| formula | symmetry | system | theory | remark | result | lab value |
|---|---|---|---|---|---|---|
| Ni5Bi2O12 | C2/m, #12 | - | r2SCAN+rVV10 | - | maximum local magnetic moment 1.53 Bohr magnetons; J_s 0.00 T; FM stabilisation energy against the most favourable competing order -7 meV per magnetic atom | - |
| MnReCrV | P4/nmm, #129 | - | r2SCAN | - | shear modulus μ 113 GPa; E 276 GPa | - |
| Lu2BiO2 | I4/mmm | - | r2SCAN | - | formation energy from the elements -2.87 eV/atom | - |
| PdSrBaF6 | Aea2, #41 | - | r2SCAN | - | formation energy from the elements -3.28 eV/atom | - |
| Co8K5S10 | P1, #1 | - | r2SCAN | - | V/N 21.0 Å³/atom | - |
| K3Rb7Cl10 | Cm, #8 | - | r2SCAN+rVV10 | - | V/N 37.7 Å³/atom | - |
| V2NaO4 | C2/m, #12 | - | r2SCAN | - | V/N 11.6 Å³/atom | V2NaO4 (C2/c): volume 11.58 Å³/atom (293 K, diffraction) |
| Y2CaH4 | R-3m, #166 | - | r2SCAN | - | V/N 15.7 Å³/atom | - |
| TaZrScB6 | Amm2, #38 | - | r2SCAN | - | calculated E_gap 0.00 eV | - |
| VMnO3 | Cc, #9 | - | r2SCAN+U | - | V/N 10.5 Å³/atom | - |
| palladium(II) bromide | C2/m, #12 | - | r2SCAN+rVV10 | - | D_calc 5.52 g/cm^3; formation energy with respect to competing phases 37 meV/atom; cohesion energy 2.83 eV/atom | PdBr2 (P21/c): cohesive energy 2.47 eV per atom (heats of formation); PdBr2 (monoclinic P2_1/c, P21/c): density 5.35 g/cm³ (pyknometry) |
| Zn4CsP3 | P4/mmm, #123 | - | r2SCAN+rVV10 | - | D_calc 4.82 g/cm^3; formation energy with respect to competing phases -50 meV/atom; cohesion energy 2.69 eV/atom | - |
| Si2CN | Pnnm, #58 | - | r2SCAN | - | V/N 11.1 Å³/atom | - |
| Y2MgGeO6 | P21/c | - | PBE | - | formation energy from the elements -2.85 eV/atom | - |
| Co2ZrSi2 | I4/mmm, #139 | - | r2SCAN | - | calculated E_gap 0.00 eV | - |
| CrPrSrO4 | I4mm, #107 | - | r2SCAN+U | 4f moments left out | ferromagnetic stabilization energy at fixed geometry -86.7 meV per magnetic atom; change in E_AFM − E_FM per 1% volume expansion 3.76 meV per magnetic atom; FM/AFM ratio of local magnetic moment magnitudes 1.01; (V_↑↑ − V_↑↓)/V_↑↓ 0.41 %; proportion of the energy gain from antiparallel spin ordering removed by expanding the cell volume by 1% 4.3 %; energy of the ferromagnetic state relative to the antiferromagnetic state at the same geometry 87 meV per magnetic atom | - |
| RuCrF7 | P2_1, #4 | - | r2SCAN+U | - | formation energy from the elements -2.38 eV/atom | - |
| Si2CNF | P3m1, #156 | - | HSE06 | - | calculated E_gap 3.60 eV | - |
| Mn2ThSi2 | I4/mmm, #139 | - | r2SCAN | - | maximum local magnetic moment 3.36 Bohr magnetons; J_s 0.00 T; Fermi-level spin polarization magnitude 0.0 %; FM stabilisation energy against the most favourable competing order -107 meV per magnetic atom | ordered moment 1.75 μB (tetragonal, for Mn) |
| antifluorite potassium hexachlororhenate | - | - | PBE | - | V/N 28.4 Å³/atom | volume 26.64 Å³/atom (diffraction) |
| MgIn2SiP4 | Pmn21 | gap: HSE06, wavelength: 589, thickness: 500 | r2SCAN with independent particles and HSE06's gap, at 589 nm | - | refractive index at 589 nm (for photon energies below the direct gap) 3.18; refractive-index anisotropy Δn at 589 nm (when below the direct energy gap) 0.077 | - |
| KVF6 | R-3 | - | r2SCAN+U | - | D_calc 3.04 g/cm^3; formation energy with respect to competing phases -114 meV/atom | - |
| FeV2B2 | P4/mbm, #127 | - | r2SCAN | - | D_calc 6.35 g/cm^3; cohesion energy 5.96 eV/atom; DOS at the Fermi level 0.40 per eV per atom | - |
| magnesium cobalt hydride | I4/mmm, #139 | - | r2SCAN | - | maximum local magnetic moment 0.56 Bohr magnetons; J_s 0.00 T; Fermi-level spin polarization magnitude 0.0 %; FM stabilisation energy against the most favourable competing order -8 meV per magnetic atom | - |
| RbCl | Pm-3m | - | DD-r2SCANH with spin-orbit coupling | - | excess of the smallest direct bandgap over the fundamental bandgap at the DD-r2SCANH level 0.04 eV | - |
| PdNaAs | P6_3/mmc, #194 | - | the learned potential PET-MAD, at its own relaxed structure and not DFT's | - | equilibrium volume predicted by a machine-learned interatomic potential 22.56 Å³/atom; E_f (MLIP energies, MLIP-relaxed geometries) -0.450 eV/atom; MLIP energy above competing phases (MLIP-relaxed structures) 109 meV/atom | - |
| Ti3Co4Si4 | Immm | - | PBE | - | D_calc 5.77 g/cm^3; cohesion energy 5.66 eV/atom; DOS at the Fermi level 0.80 per eV per atom | - |
| Y(OH)F2·H2O | P2_1/c, #14 | - | r2SCAN+rVV10 | - | calculated E_gap 6.22 eV | - |
| SnCo4Fe5 | R-3m, #166 | - | r2SCAN | - | net magnetization 2.20 μ_B/atom | - |
| HgMgBaAs2 | P3m1, #156 | spin-paired calculation | r2SCAN+rVV10 | - | D_calc 6.32 g/cm^3; cohesion energy 3.05 eV/atom; DOS at the Fermi level 0.003 per eV per atom | - |
| K13Fe4O17 | I-4 | - | r2SCAN+U | - | calculated E_g^dir 0.69 eV | - |
| CrB-type strontium monogermanide | Cmcm, #63 | element: F | r2SCAN | - | avg. E_bind of interstitial F 5.57 eV/atom; volume increase of the F-filled structure relative to the unfilled host 8.7 %; energy above competing phases after full F insertion 74 meV/atom | - |